Calculated properties

orthorhombic CaYZn2Ga4 (Amm2), on the lattice of CaYAu2Ga4 by HSE06 hybrid DFT => calculated band gap 0.00 eV
tetragonal MgPbP2 (I-42d), on the lattice of MgGeP2 by r²SCANh => calculated band gap 1.46 eV
rhombohedral LaRhH6 (R-3m) by revM06 => calculated band gap 4.42 eV
monoclinic HfSe3 (hafnium triselenide) (P2_1/m), -1.5% biaxial strain in the (001) plane by HSE06+D3(BJ) (remark: doubtful: the result may have an error that comes from the set-up or the analysis) => calculated band gap 0.19 eV; vs experiment: unstrained HfSe3 (P21/m): band gap = 1.02 eV